According to BEEF-vdW, InAlPAs [No. 25] ((010) plane strained biaxially by -3.6%) has an average volume per atom of 23.9 Å^3/atom. At the optB88-vdW level, ScO2 [C2/m] (+3% uniaxial strain along [100]) shows an average volume per atom of 10.8 Å^3/atom. At the PBEsol level, Pt2AuCu [P4/mmm] shows an average volume per atom of 14.6 Å^3/atom. According to PBEsol, PbS (lead sulfide) [No. 11] (under 3 GPa pressure) has an average volume per atom of 26.2 Å^3/atom. When PbS (Fm-3m) at ambient pressure is measured, the volume is 25.91 Å³/atom (150 K, diffraction). According to PET-OMat-S (machine-learned potential), GeSi3 [C2/m] has an average volume per atom of 21.1 Å^3/atom. According to PET-OMAD-S (machine-learned potential), intermetallic SrSn5 [No. 191] has an average volume per atom of 27.6 Å^3/atom. According to HISS+SOC, intermetallic BaZrAg [No. 129] has an average volume per atom of 31.8 Å^3/atom. According to PBEsol, intermetallic Ca2Au3Ga [No. 25] has an average volume per atom of 21.5 Å^3/atom.